First-principles data

ScHfCoRu (space group F-43m) was studied in r²SCAN, where its Sc 3d partial density of states at the Fermi level per eV per Sc atom equals 0.17, its Hf 5d partial density of states at the Fermi level per eV per Hf atom equals 0.25, its Co 3d partial density of states at the Fermi level per eV per Co atom equals 0.18 and its Ru 4d partial density of states at the Fermi level per eV per Ru atom equals 0.22.
Within r²SCAN, AgNO$_{3}$ (space group P2$_{1}$2$_{1}$2) is found to have a volume of 13.2 Å^3/atom. Measurements on AgNO3 (Pbca) find a volume of 12.97 Å³/atom (diffraction).
Ti$_{5}$Ba$_{6}$S$_{15}$F (space group C222$_{1}$) was studied in HSE, where its calculated energy gap equals 0.97 eV.
Pd$_{9}$Zr$_{2}$Ca (space group P4/mmm) was studied in r²SCAN (remark: metallic, and in good metals electrons carry most of the heat), where its bulk modulus divided by modulus of rigidity equals 2.15, its longitudinal speed of sound equals 4.94 km s⁻¹, its transverse speed of sound equals 2.65 km s⁻¹, its average elastic wave velocity v$_{m}$ equals 2.96 km s⁻¹, its θ$_{D}$ equals 347 K and its lower limit of lattice thermal conductivity equals 0.88 W m⁻¹ K⁻¹.
Ag$_{6}$YCa (space group C2/m) was studied in r²SCAN, where its width of the energy range where the principal components of Re ε differ in sign equals 0.00 eV and its absorptive part ε$_{2}$ of the interband dielectric function averaged from 800 to 2500 nm equals 36.
Within r²SCAN, CaNi6P4 (space group P-6m2) is found to have a bulk modulus B$_{0}$ of 174 GPa.
Within r²SCAN, PdSe2 (space group Pa-3) is found to have a color coordinate L* of 71, an a* value of -1, a b* coordinate in CIELAB colour space of -6 and a CIELAB chroma of 6.
Within r²SCAN, Fr5OsO6 (space group C2/m) is found to have an energy separation between the spin-up and spin-down valence band maxima of 1.49 eV and a conduction band edge splitting ΔE$_{c}$ between spin channels of 0.16 eV.
Co$_{3}$YGe$_{2}$ (space group P6/mmm) was studied in r²SCAN, where its free-carrier plasma energy without interband screening equals 4.35 eV, its lowest bare plasma energy over all polarisations equals 2.45 eV, its lowest plasmon frequency equals 17.75 eV, its Q$_{LSP}$ (−ε′/ε″) at 633 nm equals 0.04, its fraction of incident sunlight absorbed by an opaque specimen equals 44 % and its daylight transmission at 10 nm thickness equals 34 %.
InBiNa$_{2}$Te$_{4}$ (space group P2/m) was studied in r²SCAN+SOC, where its energy separation of the spin-split valence bands equals 0.00 meV, its spin-splitting parameter α of the valence band equals 0.00 eV Å, its conduction-band spin splitting equals 0.00 meV and its spin-splitting coefficient α for conduction electrons equals 0.00 eV Å.
Within r²SCAN, GaCo$_{6}$Fe (space group P-6m2) is found to have a volume of 11.2 Å^3/atom.
CrNi6Rh2 (space group C2/m) was studied in r²SCAN, where its average atomic basin volume of chromium from Bader analysis equals 9.6 Å^3, its average atomic basin volume of nickel from Bader analysis equals 10.8 Å^3 and its average atomic basin volume of rhodium from Bader analysis equals 14.9 Å^3.
Within r²SCAN, PtCa$_{2}$BaO$_{5}$ (space group Immm) is found to have an EFG tensor eigenvalue V$_{zz}$ for Ba of 13.6 ×10²¹ V/m², an EFG asymmetry parameter η at the Ba site of 0.14, a Ba quadrupolar coupling magnitude of 77.4 MHz, a frequency of the uppermost Ba NQR line of 38.8 MHz, an EFG tensor eigenvalue V$_{zz}$ for Ca of -2.14 ×10²¹ V/m² and an EFG asymmetry parameter η at the Ca site of 0.66.
C$_{6}$H$_{16}$CaN$_{14}$O$_{10}$ (space group P-1) was studied in r²SCAN+rVV10, where its EFG tensor eigenvalue V$_{zz}$ for Ca equals 1.14 ×10²¹ V/m², its EFG asymmetry parameter η at the Ca site equals 0.89, its Ca quadrupolar coupling magnitude equals 1.13 MHz and its frequency of the uppermost Ca NQR line equals 0.221 MHz.
UMn$_{2}$Na$_{3}$S$_{6}$ (space group C2/m) was studied in r²SCAN, where its hole effective mass m$_{h}$* at 3° to the [101] axis equals 2.9 m0, its hole effective mass along [010] equals 3.0 m0 and its hole effective mass m$_{h}$* at 7° to the [10−1] axis equals 10 m0.
Within r²SCAN+rVV10, AlCuAg$_{2}$Te$_{4}$ (space group I-4) is found to have an interband imaginary permittivity ε″ at 0.5 eV of 35, an interband imaginary permittivity ε″ at 0.75 eV of 22, an interband imaginary permittivity ε″ at 1 eV of 9.1, an interband imaginary permittivity ε″ at 1.25 eV of 4.4, an interband imaginary permittivity ε″ at 1.5 eV of 2.5 and an interband imaginary permittivity ε″ at 2 eV of 0.86.
NbBiSr$_{2}$O$_{6}$ (space group Pn-3) was studied in r²SCAN, where its calculated density equals 6.38 g cm⁻³.
Within r²SCAN, RbCuAlP$_{2}$O$_{8}$ (space group P2$_{1}$/c) is found to have a VB1–VB2 splitting in the spin channel of the VBM of 0.00 eV.
natisite-type VLi$_{2}$SiO$_{5}$ was studied in r²SCAN+U, where its bulk modulus divided by modulus of rigidity equals 1.69, its longitudinal speed of sound equals 7.98 km s⁻¹, its transverse speed of sound equals 4.59 km s⁻¹, its average elastic wave velocity v$_{m}$ equals 5.10 km s⁻¹, its θ$_{D}$ equals 706 K and its lower limit of lattice thermal conductivity equals 2.1 W m⁻¹ K⁻¹.
Within r²SCAN+rVV10, C$_{22}$H$_{28}$Br$_{2}$N$_{4}$O$_{2}$PtS$_{2}$ (space group P-1) is found to have an average atomic basin volume of nitrogen from Bader analysis of 13.0 Å^3, an average atomic basin volume of hydrogen from Bader analysis of 6.1 Å^3, an average atomic basin volume of platinum from Bader analysis of 25.0 Å^3, an average atomic basin volume of carbon from Bader analysis of 9.4 Å^3, an average atomic basin volume of oxygen from Bader analysis of 16.3 Å^3 and an average atomic basin volume of sulfur from Bader analysis of 25.9 Å^3.
Within r²SCAN+U, Sn$_{2}$MnRa$_{3}$O$_{9}$ (space group P-3m1) is found to have an n-type DOS effective mass of 0.60 m0, an electron effective density of states (Nc) at 300 K of 1.2e+19 cm⁻³, a CB1–CB2 separation within the CBM spin channel of 0.54 eV, a m$_{h}$* of 3.0 m0, a density of states effective mass of holes of 10 m0 and an effective density of states in the valence band at 300 K of 8e+20 cm⁻³.
Ti3NbMn8 (space group P3m1) was studied in r²SCAN, where its Mn–Mn nearest-neighbor distance equals 2.42 angstrom, its Ti–Ti nearest-neighbor distance equals 2.86 angstrom and its Ti–Nb nearest-neighbor distance equals 2.87 angstrom.
V3Rh4Pd (space group Pmma) was studied in r²SCAN, where its average atomic basin volume of vanadium from Bader analysis equals 9.8 Å^3, its average atomic basin volume of rhodium from Bader analysis equals 16.2 Å^3 and its average atomic basin volume of palladium from Bader analysis equals 14.7 Å^3.
BaRh2GaP (space group I4mm) was studied in r²SCAN, where its bulk modulus B$_{0}$ equals 74 GPa.